* AlPTe3Se (space group P1): DSH calculated bandgap 1.13 eV
* Y3LuAg2O4 (space group Amm2): r²SCAN-L calculated bandgap 0.00 eV
* Ba2TiSnO6 (space group Amm2): HSE06 calculated bandgap 3.88 eV
* γ-H2CdO2, (001) biaxial strain, ε = +3%: evGW@r²SCAN calculated bandgap 4.53 eV [experiment: H2CdO2 (P-3m1): band gap = 4.45 eV (nanostructure, 40 nm, optical absorption)]
* CsGeSeS2 (space group P1): r²SCAN+D3(BJ)-ATM calculated bandgap 2.03 eV
* K2S2O5 (space group P21/m), -1.5% biaxial strain in the (001) plane: HSE06 calculated bandgap 4.90 eV
* Ba2V2Se2OF2 (space group I4/mmm), +1.5% uniaxial deformation along [100]: HSE06 (remark: not the ground state) calculated bandgap 1.71 eV
* SrSnN2 (space group I-42d): DD-PBE0 calculated bandgap 2.40 eV
* tetragonal rutile SnO2: HSE06 calculated bandgap 2.93 eV [experiment: band gap = 3.5 eV (rutile)]
* PNO (space group I212121), -0.8% uniaxial deformation along [100]: HSE06 calculated bandgap 6.72 eV
* LuAuF6 (space group R-3): HSE06 calculated bandgap 0.00 eV
* Cd4SrO5 (space group I4/m): GW (G0W0@r²SCAN) calculated bandgap 1.33 eV
* Li3PTeSe3 (space group Cm), (100) biaxial strain, ε = -0.75%: M08-SO calculated bandgap 4.49 eV
* MgTiCuIn (space group P4mm): LAK calculated bandgap 0.00 eV
* TiRhCu (space group C2/c): HISS calculated bandgap 0.00 eV
* CdZn5STe4Se (space group Cm): DSH calculated bandgap 2.13 eV
* ZrNbAl4 (space group F-43m): WC calculated bandgap 0.00 eV
* VTe2 (space group P-6m2), at the lattice parameters of MoTe2: HSE06 calculated bandgap 0.67 eV
* Zn2HgAsI3 (space group Pm), +2.4% equibiaxial strain in (010), other strain components zero: HSE06 calculated bandgap 1.60 eV
* ordered AlAs0.6Sb0.4 (space group R3m): HSE06 calculated bandgap 1.34 eV
* YSc2InN4 (space group I4/mmm), +2% uniaxial strain along [110]: DD-RSH-CAM calculated bandgap 1.72 eV
* NbNi2Si2 (space group P4/mbm): LDA calculated bandgap 0.00 eV
* Li2ZrF6 (space group P-31m): HSE12 calculated bandgap 9.71 eV
* InAl2PAs2 (space group P3m1): PBEsol calculated bandgap 0.86 eV